PET-OMAD-S (machine-learned potential) run on SnCs (Cmcm, #63) finished: average volume per atom = 46.3 A^3/atom; vs measured: SnCs (I41/acd): volume = 45.51 Å³/atom (295 K, diffraction)